Calculated properties

- NaLiAl2O4 (space group C2/m), neutral O vacancy (6-fold site), 32-atom cell: HSE06@PBE computed widest gap near the Fermi level 4.385 eV, computed gap between filled and empty levels 4.385 eV
- rutile-type silicon(IV) oxide, Ga atom occupying a Si lattice site, 1-in-8 replacement: PBE computed widest gap near the Fermi level 5.016 eV, computed gap between filled and empty levels 0.000 eV; vs observed: undoped SiO2 (P42/mnm): optical gap 8.75 eV (single crystal, 290 K, optical absorption threshold)
- Ge7Si9 (space group Pm, No. 6): PBE computed widest gap near the Fermi level 0.467 eV, computed gap between filled and empty levels 0.467 eV
- Ga3P2As (space group P-4m2, No. 115), neutral P antisite on the As site, periodic cell with 24 atoms: HSE06+D3(BJ) computed widest gap near the Fermi level 2.130 eV, computed gap between filled and empty levels 2.130 eV
- Cd3SSeTe (space group P3m1, No. 156), I atom occupying a Te lattice site, 1-in-4 replacement: PBEsol computed widest gap near the Fermi level 0.234 eV, computed gap between filled and empty levels 0.000 eV
- cristobalite-type boron orthophosphate, As atom occupying a P lattice site, 1-in-5 replacement: HSE06@PBE computed widest gap near the Fermi level 7.897 eV, computed gap between filled and empty levels 7.897 eV
- SiGeO4 (space group P-4m2, No. 115): rev-vdW-DF2 computed widest gap near the Fermi level 2.827 eV, computed gap between filled and empty levels 2.827 eV
- WMo3S5Se3 (space group Pm, No. 6), Cl atom occupying a S lattice site (site 3 of 5), 1-in-10 replacement: r²SCAN+D3(BJ) computed widest gap near the Fermi level 0.591 eV, computed gap between filled and empty levels 0.000 eV
- beta-TaNO, Nb atom occupying a Ta lattice site, 1-in-8 replacement: HSE06@PBE computed widest gap near the Fermi level 3.212 eV, computed gap between filled and empty levels 3.212 eV; vs observed: undoped TaNO (P21/c): band gap 2.4 eV (powder, metal-loaded photocatalyst)
- MgZnO2 (space group P3m1, No. 156): PBEsol+U computed widest gap near the Fermi level 1.671 eV, computed gap between filled and empty levels 1.671 eV; vs observed: Mg0.5Zn0.5O (alloy): band gap 4.5 eV (film, metastable solid solution)
- ditantalum pentoxide (space group Cmmm, No. 65): PBE computed widest gap near the Fermi level 2.160 eV, computed gap between filled and empty levels 2.160 eV; vs observed: Ta2O5 (phase not stated): band gap 3.9 eV
- PtSSe, sheet: GFN1-xTB (tight binding) computed widest gap near the Fermi level 1.251 eV, computed gap between filled and empty levels 1.251 eV
- Li6ZnCl8 (space group Fm-3m, No. 225), neutral F interstitial defect, periodic cell with 30 atoms: PBEsol+D3 computed widest gap near the Fermi level 3.139 eV, computed gap between filled and empty levels 0.592 eV
- AlInO3 (space group P63/mmc, No. 194), Ga atom occupying an Al lattice site, 1-in-8 replacement: HSE06 computed widest gap near the Fermi level 3.916 eV, computed gap between filled and empty levels 3.916 eV
- Cs2LiCl3 (space group P21/m, No. 11), Se atom occupying a Cl lattice site (7-fold site), 1-in-12 replacement: HSE06@PBE computed widest gap near the Fermi level 3.065 eV, computed gap between filled and empty levels 1.582 eV, net spin moment of the cell 1 μB, largest spin moment on one atom 0.356 μB
- ZrO2 (space group P42/nmc), Ta substituting for Zr, 1 in 8: SCAN computed widest gap near the Fermi level 3.921 eV, computed gap between filled and empty levels 0.100 eV; vs observed: undoped ZrO2 (tetragonal, P42/nmc): band gap 5.8 eV
- zinc blende gallium monoarsenide (space group F-43m, No. 216): HSE06@PBE computed widest gap near the Fermi level 0.848 eV, computed gap between filled and empty levels 0.848 eV; vs observed: band gap 1.4 eV (300 K)
- Ga5AlN6 (space group R3, No. 146), P atom occupying a N lattice site (site 2 of 4), 1-in-24 replacement: r2SCAN computed widest gap near the Fermi level 2.393 eV, computed gap between filled and empty levels 2.393 eV
- GeSi2O6 (space group C2, No. 5): PBE0@PBE computed widest gap near the Fermi level 7.600 eV, computed gap between filled and empty levels 7.600 eV
- WSTe (space group P-3m1, No. 164), neutral Li interstitial defect, -2.25% biaxial epitaxial strain on (0001) (ordered-phase indexing), 24-atom simulation cell: mBJ computed widest gap near the Fermi level 0.660 eV, computed gap between filled and empty levels 0.000 eV
- GeSi5N8 (space group I-4, No. 82), Sb atom occupying a Si lattice site (site 2 of 2), 1-in-10 replacement: PBE (remark: doubtful: the moment doesn't fit the electron count, so bands are partly filled on this k-mesh) computed widest gap near the Fermi level 1.195 eV, computed gap between filled and empty levels 0.000 eV
- ThOSe (space group P4/nmm), neutral Se vacancy, 24-atom cell: r2SCAN computed widest gap near the Fermi level 1.645 eV, computed gap between filled and empty levels 0.000 eV; vs observed: undoped ThOSe (P4/nmm): band gap 1.65 eV (single crystal, single-crystal optical absorption)
- cristobalite-like GeSe2 (space group I-42d), Al substituting for Ge, 25% Al: optB88-vdW computed widest gap near the Fermi level 1.167 eV, computed gap between filled and empty levels 0.000 eV; vs observed: undoped GeSe2 (amorphous): optical gap 2.2 eV (optical absorption)
- Sb6SeTe8 (space group Cm, No. 8): HSE06+D3(BJ) computed widest gap near the Fermi level 0.475 eV, computed gap between filled and empty levels 0.475 eV